Calculated properties

* Ca1 O12 Sn4 Sr3 (Pm, no. 6): HSE06 volume per atom 13.0 Å^3/atom
* Cu1 Lu1 O2 (R-3m, no. 166): r²SCAN+U volume per atom 14.5 Å^3/atom
* L12 VIr₃: r²SCAN volume per atom 13.8 Å^3/atom; vs measured: volume 13.83 Å³/atom (diffraction)
* Bi1 Hf1 (Cmcm, no. 63): vdW-DF-cx volume per atom 24.0 Å^3/atom
* Mn1 S4 Zn3 (P3m1, no. 156): r²SCAN volume per atom 20.0 Å^3/atom
* half-Heusler ScPtSb: r²SCAN volume per atom 21.4 Å^3/atom
* Zr5Zn4 (P63/mcm): r²SCAN volume per atom 19.1 Å^3/atom
* As2 O8 Pb3 (C2/c, no. 15): HSE06 volume per atom 17.3 Å^3/atom; vs measured: As2 O8 Pb3 (P21/c): volume 15.04 Å³/atom (diffraction)
* Cu2 S1 Se2 Sn1 (Cc, no. 9): r²SCAN volume per atom 22.1 Å^3/atom
* pretulite (ScPO₄): HSE06 volume per atom 10.5 Å^3/atom; vs measured: volume 10.50 Å³/atom (diffraction)
* Cu2 Mg1 Se4 Sn1 (I-42m, no. 121): HSE06 volume per atom 24.3 Å^3/atom
* B1 Ru2 Sr1 Zn2 (P4/mmm, no. 123): r²SCAN volume per atom 16.7 Å^3/atom
* In1 K1 Se2 (Fdd2, no. 43): HSE06+D3 volume per atom 30.0 Å^3/atom; vs measured: In1 K1 Se2 (C2/c): volume 31.17 Å³/atom (diffraction)
* Sr6La2Al5Ta3O24 (R-3m): HSE06 volume per atom 11.5 Å^3/atom
* Na1 O2 Ru1 (C2/m, no. 12): r²SCAN volume per atom 10.8 Å^3/atom; vs measured: Na1 O2 Ru1 (R-3m): volume 10.84 Å³/atom (diffraction)
* Cd2 Ge3 O8 (C2/m, no. 12): r²SCAN volume per atom 11.4 Å^3/atom
* Ag2 Be1 Si1 Te4 (I-4, no. 82): HSEsol volume per atom 27.1 Å^3/atom
* Bi1 Fe1 O1 (P2/c, no. 13): r²SCAN+rVV10 volume per atom 18.4 Å^3/atom
* Ba2 Cd6 Sn3 (P-62m, no. 189): r²SCAN volume per atom 28.8 Å^3/atom
* As2 Rb5 Sb2 (C2/m, no. 12): r²SCAN volume per atom 40.4 Å^3/atom
* Cl9 K2 Ta3 (C2/m, no. 12): r²SCAN volume per atom 26.0 Å^3/atom; vs measured: volume 25.31 Å³/atom (293 K, diffraction)
* Ru3 Tc1 (P6₃/mmc, no. 194): r²SCAN volume per atom 13.6 Å^3/atom
* Tm3Ir (Pnma): r²SCAN volume per atom 25.2 Å^3/atom
* Lu2ZrN2 (Immm): r²SCAN volume per atom 15.6 Å^3/atom
* Ti3Re2Cd (P4/mmm): rev-vdW-DF2 volume per atom 16.2 Å^3/atom
* La2Ga2Se (R-3m): r²SCAN+rVV10 volume per atom 25.6 Å^3/atom
* UCo2Ge2 (I4/mmm): r²SCAN volume per atom 16.0 Å^3/atom; vs measured: volume 15.81 Å³/atom (diffraction)
* V6Cr5Ru (Immm): r²SCAN volume per atom 12.8 Å^3/atom
* double perovskite Mn₂CrSbO₆: r²SCAN volume per atom 10.6 Å^3/atom; vs measured: volume 10.63 Å³/atom (300 K, diffraction)
* Al3 Er5 Ge4 Ni3 (Pmmn, no. 59): r²SCAN volume per atom 17.9 Å^3/atom; vs measured: volume 18.06 Å³/atom (295 K, diffraction)
* Ca1 Se3 Y2 (P-3m1, no. 164): r²SCAN volume per atom 24.6 Å^3/atom
* Au4 Pb4 Rb1 (P4₂/nmc, no. 137): r²SCAN+rVV10 volume per atom 27.8 Å^3/atom